Relaxed structures from a DFT study of W on Cd's site in CdTe (F-43m)

They can include metastable forms and reference structures, such as a clean host or a free molecule. Learned potentials proposed many of the starting structures, and made any amorphous part.

A periodic cell (Cd26Te27W, charge +4), relaxed in DD-RSH-CAM:
54
Lattice="9.7754 0 -9.7754 0 9.7754 -9.7754 9.7754 9.7754 0" pbc="T T T"
Te 11.205 11.211 -18.125
Te 18.06 18.065 -18.06
Te 14.687 14.683 -17.876
Te 14.669 11.473 -14.657
Te 17.885 14.677 -14.678
Te 14.665 17.895 -14.662
Te 11.392 8.159 -14.636
Te 8.178 11.368 -14.631
Te 11.451 14.685 -14.638
Cd 6.539 6.551 -13.01
Cd 9.786 9.765 -12.97
Cd 12.996 13.015 -12.989
Te 11.378 4.91 -11.378
Te 8.144 8.14 -11.405
Te 14.635 8.154 -11.395
Te 4.916 11.367 -11.37
Te 11.399 11.392 -11.4
Te 8.164 14.622 -11.387
Te 14.647 14.676 -11.441
Te 11.271 18.066 -11.262
Te 18.105 11.226 -11.216
Cd 9.775 6.588 -9.775
Cd 6.581 9.765 -9.763
Cd 12.97 9.76 -9.788
Cd 9.772 12.975 -9.778
W 9.769 19.507 -9.782
Cd 6.371 3.401 -9.627
Cd 3.345 6.431 -9.646
Te 8.171 4.909 -8.173
Te 4.914 8.159 -8.158
Te 14.629 11.363 -8.182
Te 11.379 14.622 -8.171
Te 11.403 8.14 -8.146
Te 8.15 11.393 -8.15
Cd 9.761 9.76 -6.578
Cd 6.562 13.016 -6.553
Cd 3.261 3.258 -6.516
Cd 6.5 6.499 -6.502
Cd 13.014 6.557 -6.537
Cd 6.412 0.138 -6.412
Cd 0.129 6.432 -6.43
Cd 3.399 9.646 -6.375
Cd 9.619 3.428 -6.348
Te 4.883 4.857 -4.891
Te 8.154 8.153 -4.915
Te 11.369 11.364 -4.922
Cd 3.367 0.139 -3.366
Cd 0.15 3.404 -3.404
Cd 6.396 9.652 -3.38
Cd 6.508 3.26 -3.263
Cd 9.653 6.441 -3.335
Cd 3.274 6.5 -3.274
Cd 3.421 3.422 -0.15
Cd 6.439 6.438 -0.124

A periodic cell (Cd26Te27W, charge +3, net moment 1 μB), relaxed in DD-RSH-CAM:
54
Lattice="9.7754 0 -9.7754 0 9.7754 -9.7754 9.7754 9.7754 0" pbc="T T T"
Te 11.264 11.224 -18.104
Te 18.007 18.054 -18.052
Te 14.668 14.668 -17.903
Te 14.664 11.433 -14.662
Te 17.884 14.675 -14.681
Te 14.667 17.924 -14.663
Te 11.398 8.149 -14.639
Te 8.178 11.379 -14.636
Te 11.45 14.685 -14.635
Cd 6.521 6.548 -13.017
Cd 9.788 9.765 -12.982
Cd 13.023 13.015 -12.998
Te 11.386 4.912 -11.389
Te 8.14 8.141 -11.405
Te 14.654 8.152 -11.398
Te 4.903 11.382 -11.382
Te 11.407 11.392 -11.401
Te 8.163 14.631 -11.394
Te 14.662 14.665 -11.417
Te 11.329 18.057 -11.271
Te 18.055 11.235 -11.235
Cd 9.776 6.577 -9.774
Cd 6.554 9.768 -9.767
Cd 12.996 9.765 -9.782
Cd 9.773 12.984 -9.777
W 9.772 19.513 -9.779
Cd 6.447 3.338 -9.673
Cd 3.304 6.464 -9.686
Te 8.165 4.91 -8.162
Te 4.895 8.153 -8.153
Te 14.644 11.379 -8.17
Te 11.382 14.63 -8.163
Te 11.408 8.14 -8.144
Te 8.142 11.392 -8.149
Cd 9.759 9.761 -6.564
Cd 6.47 0.102 -6.463
Cd 3.253 3.261 -6.513
Cd 0.097 6.463 -6.457
Cd 6.493 6.503 -6.505
Cd 13.035 6.554 -6.53
Cd 6.533 13.016 -6.546
Cd 9.653 3.402 -6.379
Cd 3.321 9.695 -6.442
Te 4.883 4.859 -4.89
Te 8.147 8.143 -4.91
Te 11.371 11.375 -4.917
Cd 0.122 3.382 -3.376
Cd 3.309 0.101 -3.315
Cd 6.517 3.263 -3.264
Cd 3.282 6.506 -3.27
Cd 9.686 6.474 -3.304
Cd 6.461 9.698 -3.324
Cd 3.337 3.35 -0.102
Cd 6.476 6.467 -0.086

A periodic cell (Cd26Te27W, charge +2, net moment 2 μB), relaxed in DD-RSH-CAM with forces of up to 0.12 eV/Å left:
54
Lattice="9.7754 0 -9.7754 0 9.7754 -9.7754 9.7754 9.7754 0" pbc="T T T"
Te 11.267 11.279 -18.062
Te 18.013 18.022 -18.013
Te 14.665 14.657 -17.916
Te 14.664 11.418 -14.662
Te 11.412 14.656 -14.663
Te 17.918 14.657 -14.663
Te 14.663 17.917 -14.663
Te 11.401 8.156 -14.648
Te 8.16 11.391 -14.643
Cd 6.525 6.53 -13.023
Cd 9.778 9.776 -12.999
Cd 13.02 13.026 -13.015
Te 11.397 4.906 -11.396
Te 8.142 8.14 -11.407
Te 14.649 8.155 -11.399
Te 4.909 11.392 -11.39
Te 11.401 11.4 -11.401
Te 8.157 14.648 -11.395
Te 14.66 14.658 -11.406
Te 18.052 11.288 -11.27
Te 11.317 18.023 -11.31
Cd 9.775 6.556 -9.775
Cd 6.55 9.777 -9.771
Cd 13.001 9.775 -9.776
Cd 9.775 13.014 -9.774
W 9.77 19.5 -9.78
Cd 6.484 3.297 -9.704
Cd 3.291 6.496 -9.707
Te 8.154 4.905 -8.155
Te 14.641 11.39 -8.16
Te 11.392 14.647 -8.155
Te 11.406 8.139 -8.144
Te 4.902 8.157 -8.149
Te 8.149 11.4 -8.148
Cd 6.481 0.081 -6.48
Cd 3.261 3.27 -6.514
Cd 9.706 3.298 -6.484
Cd 0.064 6.495 -6.481
Cd 6.506 6.516 -6.504
Cd 13.026 6.532 -6.526
Cd 3.285 9.733 -6.489
Cd 9.772 9.774 -6.547
Cd 6.535 13.027 -6.531
Te 4.887 4.875 -4.888
Te 8.15 8.153 -4.899
Te 11.39 11.389 -4.909
Cd 3.298 0.082 -3.294
Cd 0.073 3.297 -3.289
Cd 6.516 3.271 -3.26
Cd 3.272 6.517 -3.268
Cd 9.719 6.494 -3.289
Cd 6.493 9.732 -3.281
Cd 3.291 3.298 -0.068
Cd 6.486 6.495 -0.061

A periodic cell (Cd26Te27W), relaxed in DD-RSH-CAM:
54
Lattice="9.7754 0 -9.7754 0 9.7754 -9.7754 9.7754 9.7754 0" pbc="T T T"
Cd 13.024 13.039 -19.531
Cd 16.322 16.326 -19.538
Te 11.318 11.318 -18
Te 18.034 18.018 -18.014
Te 14.675 14.671 -17.917
Cd 9.785 6.549 -16.295
Cd 6.545 9.777 -16.312
Cd 13.043 9.797 -16.283
Cd 16.315 13.058 -16.289
Cd 13.05 16.31 -16.275
Te 11.416 8.155 -14.652
Te 8.145 11.406 -14.656
Te 11.409 14.661 -14.661
Te 14.669 17.948 -14.653
Te 14.682 11.429 -14.648
Te 17.943 14.665 -14.65
Cd 9.79 3.25 -13.005
Cd 6.514 6.525 -13.036
Cd 13.048 6.528 -13.029
Cd 3.247 9.784 -12.999
Cd 9.775 9.789 -13.028
Cd 16.315 9.78 -13.014
Cd 13.036 13.054 -13.016
Cd 9.798 16.318 -13.01
Te 11.413 4.894 -11.396
Te 8.144 8.144 -11.406
Te 14.667 8.15 -11.396
Te 4.891 11.415 -11.393
Te 11.405 11.404 -11.4
Te 8.156 14.668 -11.398
Te 14.669 14.667 -11.386
Te 18.031 11.303 -11.298
Te 11.314 18.018 -11.296
Cd 6.541 3.247 -9.773
Cd 9.778 6.535 -9.773
Cd 3.251 6.551 -9.764
W 0.019 9.767 -9.76
Cd 6.523 9.789 -9.775
Cd 13.031 9.788 -9.766
Cd 9.781 13.046 -9.768
Te 8.147 4.894 -8.144
Te 11.41 8.14 -8.138
Te 4.898 8.155 -8.134
Te 8.152 11.403 -8.143
Te 14.665 11.402 -8.144
Te 11.406 14.665 -8.141
Cd 3.262 3.27 -6.513
Cd 9.77 3.261 -6.523
Cd 6.522 6.53 -6.503
Cd 9.784 9.787 -6.513
Te 4.89 4.886 -4.885
Te 8.157 8.146 -4.881
Te 11.411 11.401 -4.883
Cd 6.522 3.278 -3.248

A periodic cell (Cd26Te27W, net moment 4 μB), relaxed in DD-RSH-CAM:
54
Lattice="9.7754 0 -9.7754 0 9.7754 -9.7754 9.7754 9.7754 0" pbc="T T T"
Te 18.029 17.928 -17.998
Te 11.384 11.39 -17.928
Te 14.677 14.677 -17.911
Cd 6.568 9.768 -16.329
Cd 13.039 9.806 -16.283
Cd 16.306 13.047 -16.283
Cd 13.049 16.315 -16.278
Te 11.416 8.155 -14.656
Te 8.151 11.402 -14.672
Te 11.416 14.672 -14.655
Te 17.931 14.675 -14.655
Te 14.669 17.96 -14.655
Te 14.678 11.412 -14.65
Cd 9.784 3.277 -13.019
Cd 6.516 6.534 -13.033
Cd 13.045 6.534 -13.024
Cd 3.223 9.771 -12.98
Cd 9.779 9.789 -13.031
Cd 16.313 9.794 -13.017
Cd 13.042 13.045 -13.023
Cd 9.778 16.299 -13.026
Te 11.412 4.894 -11.395
Te 8.146 8.152 -11.403
Te 14.677 8.152 -11.396
Te 4.874 11.405 -11.39
Te 11.407 11.405 -11.398
Te 17.961 11.386 -11.377
Te 8.144 14.651 -11.408
Te 14.666 14.675 -11.394
Te 11.318 17.927 -11.308
W 9.788 0.035 -9.764
Cd 6.533 3.271 -9.777
Cd 13.032 3.282 -9.752
Cd 3.263 6.531 -9.752
Cd 9.779 6.534 -9.77
Cd 6.519 9.789 -9.769
Cd 13.04 9.786 -9.769
Cd 9.782 13.047 -9.768
Cd 6.534 16.307 -9.775
Te 8.149 4.893 -8.143
Te 11.411 8.148 -8.138
Te 4.889 8.157 -8.136
Te 8.153 11.405 -8.141
Te 14.685 11.396 -8.147
Te 11.42 14.648 -8.13
Cd 3.273 3.253 -6.505
Cd 9.781 3.283 -6.512
Cd 0.025 6.527 -6.504
Cd 6.523 6.535 -6.508
Cd 9.782 9.786 -6.507
Te 4.892 4.888 -4.883
Te 8.155 8.148 -4.877
Te 11.408 11.398 -4.867
Cd 6.514 3.259 -3.254

A periodic cell (Cd26Te27W, charge -1, net moment 1 μB), relaxed in DD-RSH-CAM:
54
Lattice="9.7754 0 -9.7754 0 9.7754 -9.7754 9.7754 9.7754 0" pbc="T T T"
Cd 13.018 13.016 -19.502
Cd 16.351 16.356 -19.51
Te 18.082 18.065 -18.084
Te 11.373 11.313 -17.939
Te 14.677 14.685 -17.929
Cd 16.366 19.494 -16.361
Cd 13.05 9.793 -16.268
Cd 9.797 13.016 -16.302
Cd 16.307 13.072 -16.285
Cd 13.058 16.314 -16.271
Cd 19.515 16.37 -16.342
Te 11.405 8.146 -14.656
Te 8.134 11.4 -14.672
Te 14.671 11.436 -14.657
Te 11.401 14.677 -14.66
Te 17.948 14.689 -14.66
Te 14.668 17.972 -14.656
Cd 13.026 6.523 -13.016
Cd 9.777 9.799 -13.038
Cd 6.52 13.04 -13.022
Cd 19.514 13 -13.004
Cd 13.041 13.07 -13.022
Cd 9.827 16.347 -12.984
Cd 16.28 16.309 -13.042
Cd 12.971 19.499 -12.953
Te 11.399 4.864 -11.396
Te 14.664 8.14 -11.397
Te 8.147 8.151 -11.4
Te 17.968 11.275 -11.365
Te 4.874 11.405 -11.401
Te 11.407 11.415 -11.397
Te 8.147 14.672 -11.409
Te 14.658 14.69 -11.377
Te 11.239 18.063 -11.249
W 9.79 0.123 -9.762
Cd 9.779 6.519 -9.769
Cd 6.512 9.799 -9.767
Cd 13.05 9.796 -9.767
Cd 16.321 12.996 -9.826
Cd 9.784 13.074 -9.764
Cd 12.978 16.373 -9.807
Te 8.144 4.864 -8.156
Te 4.888 8.148 -8.142
Te 11.408 8.149 -8.14
Te 8.156 11.414 -8.139
Te 14.683 11.405 -8.136
Te 11.417 14.679 -8.13
Cd 3.265 3.265 -6.513
Cd 6.531 6.525 -6.526
Cd 9.784 9.794 -6.493
Te 4.893 4.893 -4.882
Te 8.155 8.134 -4.885
Te 11.42 11.404 -4.867
Cd 6.509 9.777 -3.27

A periodic cell (Cd26Te27W, charge -1, net moment 5 μB), relaxed in DD-RSH-CAM with forces of up to 0.12 eV/Å left:
54
Lattice="9.7754 0 -9.7754 0 9.7754 -9.7754 9.7754 9.7754 0" pbc="T T T"
Cd 13.021 13.026 -19.498
Cd 16.332 16.341 -19.519
Te 17.971 17.973 -17.965
Te 11.4 11.386 -17.918
Te 14.676 14.683 -17.927
Cd 9.752 6.572 -16.318
Cd 13.032 9.817 -16.288
Cd 9.813 13.025 -16.301
Cd 16.298 13.068 -16.28
Cd 13.047 16.307 -16.28
Cd 16.328 19.531 -16.321
Te 11.413 8.147 -14.664
Te 8.144 11.409 -14.668
Te 14.671 11.421 -14.655
Te 11.4 14.678 -14.657
Te 17.94 14.685 -14.66
Te 14.667 17.946 -14.657
Cd 6.516 6.532 -13.032
Cd 13.021 6.521 -13.014
Cd 3.233 9.759 -12.993
Cd 9.782 9.794 -13.041
Cd 16.303 9.801 -13.025
Cd 6.522 13.041 -13.022
Cd 19.515 13.019 -13.012
Cd 13.044 13.066 -13.03
Cd 9.813 16.336 -12.999
Te 11.405 4.863 -11.398
Te 14.672 8.141 -11.405
Te 8.152 8.155 -11.395
Te 4.879 11.411 -11.397
Te 11.409 11.415 -11.4
Te 17.93 11.375 -11.398
Te 8.149 14.681 -11.404
Te 14.66 14.685 -11.386
Te 11.361 17.971 -11.357
W 9.785 0.085 -9.768
Cd 9.779 6.51 -9.769
Cd 3.228 6.572 -9.795
Cd 6.509 9.794 -9.763
Cd 13.052 9.789 -9.773
Cd 16.312 13.018 -9.818
Cd 9.782 13.072 -9.767
Te 8.145 4.863 -8.147
Te 4.882 8.149 -8.134
Te 11.405 8.15 -8.144
Te 8.152 11.414 -8.138
Te 14.677 11.409 -8.142
Te 11.412 14.684 -8.136
Cd 3.263 3.267 -6.514
Cd 6.533 6.522 -6.529
Cd 9.779 9.789 -6.494
Te 4.891 4.893 -4.882
Te 8.147 8.138 -4.878
Te 11.412 11.409 -4.872

A periodic cell (Cd26Te27W, charge -2), relaxed in DD-RSH-CAM:
54
Lattice="9.7754 0 -9.7754 0 9.7754 -9.7754 9.7754 9.7754 0" pbc="T T T"
Cd 13.018 12.977 -19.488
Cd 16.349 16.351 -19.499
Te 18.128 18.08 -18.16
Te 11.392 11.286 -17.902
Te 14.654 14.677 -17.933
Cd 19.478 16.367 -16.371
Cd 16.396 19.437 -16.398
Cd 9.817 12.993 -16.272
Cd 16.286 13.077 -16.281
Cd 13.06 16.312 -16.268
Te 11.385 8.107 -14.651
Te 8.121 11.374 -14.674
Te 14.648 11.44 -14.667
Te 11.399 14.685 -14.658
Te 17.942 14.679 -14.653
Te 14.665 17.98 -14.656
Cd 16.253 9.774 -13.061
Cd 12.999 6.488 -12.997
Cd 9.774 9.783 -13.039
Cd 6.5 13.001 -13.016
Cd 19.47 12.952 -13.005
Cd 13.038 13.075 -13.024
Cd 9.814 16.347 -12.969
Cd 16.269 16.304 -13.049
Cd 12.911 19.41 -12.921
Te 11.378 4.814 -11.39
Te 8.146 8.133 -11.388
Te 14.649 8.119 -11.4
Te 17.967 11.21 -11.352
Te 4.845 11.361 -11.41
Te 11.4 11.408 -11.397
Te 8.122 14.65 -11.415
Te 14.664 14.684 -11.369
Te 11.141 18.078 -11.181
Cd 9.771 6.48 -9.763
Cd 6.493 9.783 -9.76
Cd 13.047 9.782 -9.77
Cd 16.315 12.956 -9.845
Cd 9.769 13.07 -9.765
Cd 12.936 16.364 -9.838
W 9.803 0.182 -9.725
Te 8.144 4.818 -8.152
Te 4.875 8.108 -8.151
Te 11.393 8.135 -8.145
Te 8.139 11.403 -8.137
Te 14.679 11.383 -8.127
Te 11.411 14.66 -8.123
Cd 6.53 6.492 -6.534
Cd 3.288 9.74 -6.468
Cd 9.769 9.781 -6.487
Cd 13.028 13.013 -6.505
Te 4.88 4.87 -4.876
Te 8.136 8.117 -4.888
Te 11.414 11.375 -4.855

A periodic cell (Cd26Te27W, charge -2, net moment 4 μB), relaxed in DD-RSH-CAM with forces of up to 0.10 eV/Å left:
54
Lattice="9.7754 0 -9.7754 0 9.7754 -9.7754 9.7754 9.7754 0" pbc="T T T"
Cd 13.024 13 -19.496
Cd 16.323 16.327 -19.531
Te 17.988 17.974 -18.001
Te 11.432 11.376 -17.867
Te 14.67 14.679 -17.931
Cd 13.047 9.76 -16.26
Cd 9.812 13.01 -16.273
Cd 16.286 13.055 -16.284
Cd 19.516 16.332 -16.331
Cd 16.338 19.506 -16.337
Te 11.398 8.113 -14.655
Te 8.137 11.381 -14.665
Te 14.659 11.415 -14.654
Te 17.932 14.675 -14.665
Te 14.661 17.94 -14.656
Te 11.392 14.686 -14.641
Cd 6.516 6.526 -13.025
Cd 12.999 6.48 -13.003
Cd 9.781 9.773 -13.034
Cd 16.27 9.767 -13.043
Cd 6.498 13.002 -13.024
Cd 19.497 12.99 -13.02
Cd 13.033 13.055 -13.025
Cd 9.781 16.325 -12.991
Cd 12.972 19.491 -12.978
Te 11.387 4.821 -11.391
Te 8.152 8.139 -11.383
Te 14.65 8.116 -11.409
Te 17.898 11.346 -11.415
Te 4.859 11.373 -11.396
Te 11.4 11.405 -11.398
Te 8.125 14.65 -11.411
Te 14.651 14.679 -11.38
Te 11.305 17.973 -11.321
Cd 9.771 6.48 -9.763
Cd 6.498 9.771 -9.755
Cd 13.038 9.772 -9.777
Cd 16.297 12.994 -9.815
Cd 9.767 13.053 -9.768
Cd 12.978 16.33 -9.797
W 9.79 0.168 -9.742
Te 8.144 4.825 -8.144
Te 4.875 8.112 -8.136
Te 11.39 8.137 -8.148
Te 8.137 11.401 -8.137
Te 14.667 11.384 -8.139
Te 11.403 14.656 -8.131
Cd 6.527 6.482 -6.535
Cd 13.036 6.528 -6.51
Cd 9.759 9.77 -6.499
Cd 13.03 13.015 -6.505
Te 4.879 4.868 -4.877
Te 8.127 8.115 -4.886
Te 11.399 11.379 -4.87

A periodic cell (Cd26Te27W, net moment 2 μB), relaxed in DD-RSH-CAM:
54
Lattice="9.7754 0 -9.7754 0 9.7754 -9.7754 9.7754 9.7754 0" pbc="T T T"
Cd 13.028 13.009 -19.526
Te 18.074 18.021 -18.055
Te 11.406 11.312 -17.885
Te 14.673 14.678 -17.939
Cd 9.782 6.553 -16.307
Cd 9.765 13.042 -16.271
Cd 13.051 16.31 -16.287
Cd 16.35 19.513 -16.345
Te 8.137 11.39 -14.664
Te 14.667 11.434 -14.661
Te 11.408 14.677 -14.655
Te 17.927 14.677 -14.667
Te 14.664 17.953 -14.66
Te 11.407 8.129 -14.634
Cd 13.028 6.494 -13.009
Cd 9.776 9.788 -13.024
Cd 13.033 13.054 -13.014
Cd 16.278 16.304 -13.034
Cd 12.974 19.516 -12.981
Te 11.393 4.853 -11.383
Te 8.143 8.141 -11.404
Te 14.655 8.13 -11.399
Te 17.932 11.283 -11.428
Te 4.87 11.39 -11.405
Te 11.406 11.404 -11.397
Te 8.142 14.651 -11.411
Te 14.657 14.675 -11.38
Te 11.245 18.02 -11.279
W 9.786 0.163 -9.765
Cd 9.775 6.524 -9.774
Cd 6.514 9.785 -9.776
Cd 13.039 9.783 -9.771
Cd 9.776 13.047 -9.772
Cd 16.309 12.993 -9.804
Cd 6.563 16.332 -9.768
Cd 12.983 16.337 -9.785
Te 8.152 4.851 -8.172
Te 4.89 8.132 -8.155
Te 8.144 11.403 -8.151
Te 11.405 8.14 -8.147
Te 14.677 11.391 -8.145
Te 11.405 14.657 -8.14
Cd 3.267 3.26 -6.519
Cd 6.519 6.493 -6.544
Cd 3.304 9.74 -6.464
Cd 9.776 9.785 -6.521
Cd 6.526 13.056 -6.529
Te 4.886 4.88 -4.888
Te 8.141 8.122 -4.92
Te 11.41 11.394 -4.89
Cd 6.507 3.256 -3.255
Cd 6.477 9.736 -3.307
Cd 9.779 13.03 -3.266
Cd 9.77 6.543 -3.245

A periodic cell (Cd26Te27W, net moment 4 μB), relaxed in DD-RSH-CAM:
54
Lattice="9.7754 0 -9.7754 0 9.7754 -9.7754 9.7754 9.7754 0" pbc="T T T"
Cd 13.033 13.039 -19.516
Te 18.049 17.942 -18.017
Te 11.393 11.381 -17.902
Te 14.68 14.686 -17.925
Cd 13.046 9.77 -16.268
Cd 16.296 13.049 -16.296
Cd 9.787 13.058 -16.272
Cd 16.351 19.532 -16.34
Te 8.151 11.391 -14.671
Te 14.666 11.417 -14.661
Te 17.916 14.685 -14.675
Te 14.663 17.961 -14.662
Te 11.415 8.134 -14.643
Te 11.414 14.684 -14.648
Cd 6.506 6.535 -13.035
Cd 13.03 6.496 -13.011
Cd 9.78 9.782 -13.028
Cd 13.036 13.047 -13.024
Cd 19.54 13.054 -13.05
Cd 12.976 19.534 -12.984
Te 11.398 4.861 -11.392
Te 8.144 8.143 -11.402
Te 14.667 8.135 -11.407
Te 4.862 11.388 -11.393
Te 11.408 11.402 -11.401
Te 17.936 11.376 -11.424
Te 8.135 14.637 -11.417
Te 14.649 14.684 -11.396
Te 11.276 17.945 -11.308
W 9.778 0.093 -9.772
Cd 3.227 6.54 -9.764
Cd 9.775 6.521 -9.774
Cd 6.512 9.779 -9.771
Cd 13.039 9.777 -9.777
Cd 9.775 13.042 -9.774
Cd 16.298 13.031 -9.807
Te 8.15 4.859 -8.16
Te 14.687 11.385 -8.157
Te 4.881 8.138 -8.144
Te 11.405 8.141 -8.148
Te 8.142 11.401 -8.148
Te 11.413 14.638 -8.134
Cd 3.275 3.239 -6.514
Cd 0.025 6.53 -6.517
Cd 6.518 6.495 -6.54
Cd 13.047 6.536 -6.511
Cd 9.771 9.779 -6.519
Te 4.886 4.874 -4.888
Te 8.135 8.128 -4.908
Te 11.397 11.39 -4.882
Cd 6.5 3.238 -3.26
Cd 9.753 6.527 -3.254
Cd 6.509 9.763 -3.279
Cd 6.55 6.539 -0.009

A periodic cell (Cd26Te27W, charge -1, net moment 3 μB), relaxed in DD-RSH-CAM:
54
Lattice="9.7754 0 -9.7754 0 9.7754 -9.7754 9.7754 9.7754 0" pbc="T T T"
Cd 13.021 13.049 -19.514
Te 18.145 17.923 -18.092
Te 11.334 11.406 -17.946
Te 14.666 14.686 -17.902
Cd 16.448 19.426 -16.414
Cd 12.991 9.83 -16.317
Cd 16.284 13.044 -16.274
Cd 13.085 16.361 -16.252
Te 11.414 8.142 -14.664
Te 8.152 11.394 -14.701
Te 14.671 11.384 -14.653
Te 11.446 14.691 -14.65
Te 17.897 14.704 -14.659
Te 14.671 18.044 -14.655
Cd 9.783 9.8 -13.052
Cd 9.784 3.322 -13.044
Cd 6.484 6.594 -13.048
Cd 13.067 6.562 -13.014
Cd 16.351 9.815 -12.993
Cd 6.489 12.974 -13.048
Cd 13.064 13.042 -13.025
Cd 9.782 16.273 -12.996
Cd 12.892 19.427 -12.901
Te 11.421 4.921 -11.394
Te 14.719 8.145 -11.377
Te 8.146 8.175 -11.397
Te 4.828 11.386 -11.401
Te 11.428 11.393 -11.401
Te 17.995 11.42 -11.384
Te 8.129 14.592 -11.423
Te 14.67 14.696 -11.401
Te 11.194 17.928 -11.221
W 9.769 0.084 -9.779
Cd 6.547 3.281 -9.793
Cd 9.784 6.553 -9.765
Cd 6.483 9.8 -9.768
Cd 13.083 9.795 -9.761
Cd 9.786 13.03 -9.765
Cd 12.975 16.295 -9.782
Cd 6.591 16.281 -9.743
Te 4.849 8.149 -8.151
Te 8.147 4.918 -8.137
Te 11.421 8.171 -8.133
Te 8.138 11.396 -8.131
Te 14.737 11.389 -8.14
Te 11.435 14.597 -8.112
Cd 3.305 3.202 -6.489
Cd 9.792 3.311 -6.495
Cd 6.503 6.56 -6.516
Cd 9.782 9.796 -6.482
Cd 9.791 16.284 -6.532
Te 4.895 4.888 -4.879
Te 8.157 8.134 -4.867
Te 11.411 11.398 -4.841

A periodic cell (Cd26Te27W, charge -1, net moment 5 μB), relaxed in DD-RSH-CAM:
54
Lattice="9.7754 0 -9.7754 0 9.7754 -9.7754 9.7754 9.7754 0" pbc="T T T"
Cd 13.008 13.041 -19.504
Te 11.354 11.389 -17.957
Te 17.997 17.929 -17.968
Te 14.665 14.673 -17.912
Cd 13 9.842 -16.315
Cd 9.814 13.05 -16.304
Cd 16.286 13.055 -16.269
Cd 13.059 16.32 -16.271
Cd 16.366 19.51 -16.335
Te 11.417 8.146 -14.67
Te 8.159 11.404 -14.678
Te 14.67 11.399 -14.655
Te 11.42 14.675 -14.657
Te 17.92 14.682 -14.653
Te 14.67 17.963 -14.655
Cd 9.759 3.283 -13.009
Cd 6.511 6.551 -13.033
Cd 13.057 6.553 -13.019
Cd 9.791 9.79 -13.044
Cd 16.342 9.834 -12.995
Cd 6.505 13.002 -13.034
Cd 13.06 13.055 -13.034
Cd 9.793 16.298 -12.999
Cd 12.976 19.511 -12.975
Te 11.418 4.908 -11.399
Te 14.708 8.147 -11.391
Te 8.149 8.166 -11.396
Te 4.855 11.4 -11.394
Te 11.427 11.399 -11.401
Te 17.976 11.403 -11.366
Te 8.142 14.628 -11.408
Te 14.673 14.68 -11.396
Te 11.341 17.932 -11.343
W 9.77 0.033 -9.776
Cd 6.557 3.273 -9.802
Cd 9.785 6.54 -9.765
Cd 6.493 9.789 -9.762
Cd 13.075 9.787 -9.768
Cd 9.785 13.033 -9.765
Cd 12.999 16.307 -9.785
Cd 6.567 16.299 -9.744
Te 8.15 4.907 -8.134
Te 4.859 8.149 -8.14
Te 11.419 8.164 -8.135
Te 8.139 11.4 -8.131
Te 14.711 11.401 -8.143
Te 11.424 14.63 -8.126
Cd 3.289 3.228 -6.5
Cd 0.003 6.528 -6.533
Cd 6.514 6.552 -6.512
Cd 9.777 9.788 -6.488
Te 4.895 4.886 -4.879
Te 8.152 8.143 -4.863
Te 11.407 11.406 -4.859

A periodic cell (Cd26Te27W, charge +1, net moment 3 μB), relaxed in HSE06 with forces of up to 0.13 eV/Å left:
54
Lattice="9.7754 0 -9.7754 0 9.7754 -9.7754 9.7754 9.7754 0" pbc="T T T"
Te 18.023 18.029 -18.022
Te 11.392 11.267 -17.919
Te 14.661 14.653 -17.929
Cd 9.788 6.534 -16.275
Te 14.661 11.418 -14.662
Te 11.403 14.654 -14.663
Te 17.923 14.652 -14.658
Te 14.662 17.908 -14.661
Te 11.393 8.136 -14.635
Te 8.142 11.397 -14.643
Cd 6.524 6.516 -13.015
Cd 13.032 6.509 -13.025
Cd 9.772 9.784 -13.008
Cd 13.029 13.039 -13.02
Te 11.389 4.859 -11.392
Te 8.144 8.134 -11.402
Te 14.642 8.137 -11.395
Te 17.94 11.24 -11.395
Te 4.897 11.396 -11.407
Te 11.399 11.404 -11.397
Te 8.154 14.675 -11.396
Te 14.662 14.654 -11.387
Te 11.288 18.031 -11.317
W 9.782 0.065 -9.768
Cd 6.522 3.24 -9.752
Cd 3.255 6.546 -9.763
Cd 9.779 6.53 -9.774
Cd 16.288 6.537 -9.784
Cd 6.535 9.786 -9.777
Cd 13.019 9.785 -9.771
Cd 9.776 13.038 -9.774
Te 8.162 4.86 -8.162
Te 4.903 8.141 -8.159
Te 8.15 11.405 -8.152
Te 11.392 14.677 -8.154
Te 11.406 8.136 -8.148
Te 14.652 11.395 -8.144
Cd 6.503 0.043 -6.494
Cd 3.258 3.3 -6.528
Cd 9.75 3.253 -6.501
Cd 6.52 6.509 -6.53
Cd 13.027 6.518 -6.527
Cd 3.311 9.716 -6.457
Cd 9.781 9.786 -6.538
Cd 6.523 13.037 -6.525
Te 4.888 4.89 -4.89
Te 8.152 8.136 -4.922
Te 11.409 11.401 -4.909
Cd 3.273 0.047 -3.276
Cd 0.027 3.245 -3.264
Cd 9.758 6.532 -3.275
Cd 6.465 9.714 -3.316
Cd 6.522 3.298 -3.249
Cd 3.263 3.248 -0.023
